First-principles data

crystal, space group, system, expt., method, remark, result
Br1 Cl3 Ga1 Na1, Cm, -, -, HSE06 hybrid DFT, -, calculated band gap 5.13 eV
Be2 Ir2 Th1, I4/mmm, -, -, DFT (PBEsol), -, density 13.90 g/cm^3; density of states at the Fermi level 0.35 per eV per atom
zirconium trichloride, P63/mcm, -, ZrCl3 (phase not stated): density 3 g/cm³ (291 K), rev-vdW-DF2, -, density 3.11 g/cm^3; formation energy ΔE_cp relative to the most competing phases 11 meV atom⁻¹; density of states at the Fermi level 0.36 per eV per atom
Mg1 Pb1 Sn1, R3m, -, -, r2SCAN meta-GGA, -, mean atomic volume 29.0 Å^3/atom
F7 La1 Pb1 Sr1, Imm2, -, -, r2SCAN meta-GGA, -, E_form -3.80 eV atom⁻¹
BaMgHg, P4/nmm, -, -, linear response in PBEsol, -, electron-phonon coupling parameter λ_el-ph 0.46
Be1 K2 S4 Si1, C2, -, -, r2SCAN meta-GGA, -, E_form -1.27 eV atom⁻¹
LaPtH3, I4/mcm, -, -, r2SCAN meta-GGA, -, density 9.66 g/cm^3; formation energy ΔE_cp relative to the most competing phases 101 meV atom⁻¹; E_coh 3.93 eV atom⁻¹; density of states at the Fermi level 0.33 per eV per atom
K2InTaSe4, I-42m, -, -, r2SCAN+rVV10, -, mean atomic volume 30.4 Å^3/atom
F1 H5 K1 Na5, C2/m, -, -, the Bethe-Salpeter equation (on r2SCAN's bands), -, S_1 exciton binding energy (BSE) 1.119 eV; energy offset ΔE of the lowest optically bright exciton from the lowest singlet state 3 meV; splitting between the lowest singlet and the first non-dark singlet 3 meV; total oscillator strength per unit volume of the lowest-energy bright exciton 3.80 per nm³; lowest bright exciton oscillator strength for optimally polarised light 11.4 per nm³; E(S_1) − E(T_1) 547.1 meV
CdI2-type manganese(II) iodide, -, -, "density 5 g/cm³, cohesive energy 175 kcal/mol (CdI2 type)", r2SCAN+rVV10, -, density 5.12 g/cm^3; formation energy ΔE_cp relative to the most competing phases -313 meV atom⁻¹; E_coh 2.94 eV atom⁻¹
Mg7HgTa4O18, P3, -, -, r2SCAN+rVV10, -, E_form -2.94 eV atom⁻¹
strontium iodide, Pnma, -, volume 42.38 Å³/atom (diffraction), r2SCAN+rVV10, -, mean atomic volume 42.3 Å^3/atom
Ag1 Au1 H2 S2, P2/c, -, -, r2SCAN+D4, without LO-TO splitting, highest Γ-point phonon frequency 2549 cm-1
Ca1 H1 Na2 Sb1, P4/mmm, -, -, HSE06 hybrid DFT, -, calculated band gap 1.08 eV
LaAg(IO3)4, Cc, -, -, r2SCAN+D4, without LO-TO splitting, highest Γ-point phonon frequency 838 cm-1
O4 Ra1 W1, I41/amd, -, -, r2SCAN meta-GGA, -, mean atomic volume 20.5 Å^3/atom
CaLaReH6, F-43m, "temperature: 300, bands: hse06, carriers: holes, doping: 19", -, strained cells' stresses (r2SCAN), -, P-wave modulus M as provided to AMSET 127 GPa
MgAg6Sn, Fm-3m, -, -, r2SCAN meta-GGA, -, mean imaginary relative permittivity ε″ due to interband transitions in the 800–2500 nm range 47.4; average 700–1350 nm optical absorption per particle volume for a small spherical nanoparticle in water 1.5 μm² per μm³; average 400–700 nm optical absorption per particle volume for a small spherical nanoparticle in water 18.1 μm² per μm³
Ge3Ir2Se3, R-3, -, -, r2SCAN+rVV10, -, calculated smallest direct gap 0.28 eV
LuCuSe2, Pnma, -, -, r2SCAN+D4, -, average electron effective mass 0.58 m_0
As2 Au1 Cd4 Na1, R-3m, -, -, r2SCAN meta-GGA, -, density 7.00 g/cm^3; formation energy ΔE_cp relative to the most competing phases 8 meV atom⁻¹; E_coh 2.12 eV atom⁻¹; density of states at the Fermi level 0.11 per eV per atom
Aurivillius-phase barium bismuth tantalate, I4/mmm, -, -, r2SCAN with spin-orbit coupling, -, "r2SCAN spin splitting at the valence band maximum 0.000 meV; r2SCAN Rashba coefficient α_R at the valence band maximum 0.00 eV Å; conduction-band-edge spin splitting calculated with r²SCAN 0.000 meV; Rashba parameter at the conduction band minimum (r2SCAN) 0.00 eV Å; ΔE_valley (VBM, r2SCAN) 0.000 meV"
antimony arsenide, Pnma, -, -, vdW-DF-cx, -, magnetic moment per atom 0.00 μB per atom
Au1 Lu1, Cmcm, -, -, DFT (PBEsol), -, phonon-limited resistivity along the most conductive direction at 300 K 20.59 μΩ-cm; ρ_max/ρ_min over crystal directions 1.40; ρ_ph(77 K) from Ziman's resistivity formula 5.04 μΩ-cm; temperature coefficient of the phonon-limited resistivity at 300 K 0.342 % per K; electron mean free time in the Drude model at 300 K 11.2 fs; ħω_p (PBEsol) 4.34 eV
Na1 Pb7 S8, P4/mmm, -, -, r2SCAN meta-GGA, -, magnetic moment per atom 0.00 μB per atom
rubidium difluoroiodate, Pca21, -, -, r2SCAN meta-GGA, -, high-frequency dielectric constant 2.70
Li1 O1 Tl1, R-3m, -, -, r2SCAN meta-GGA, -, largest principal effective mass of holes 1.59 m_0; separation ΔE between the top valence band and the next lower band at the hole band edge 1.03 eV; minimum CB to CB+1 separation ΔE_min around the CBM 0.68 eV; minimum splitting between the top two valence bands near the VBM 0.54 eV; average in-plane hole effective mass (r2SCAN) 1.59 m_0
tin monophosphide, Pmma, -, -, DFT (PBEsol), -, magnetic moment per atom 0.00 μB per atom
cubic perovskite SrWO3, -, -, -, DFT (PBEsol), -, transport spin polarization (negative if minority spins dominate) 0.0 %
Ca1 I1 Li1 Te1, P4/mmm, -, -, r2SCAN+rVV10, -, calculated Kane parameter E_p for the transition across the lowest direct bandgap 3.56 eV
Ti2SnO6, C2/c, -, -, "r2SCAN, of the electrons alone, at long wavelengths", -, optical refractive index 2.334; refractive index anisotropy (Δn) 0.070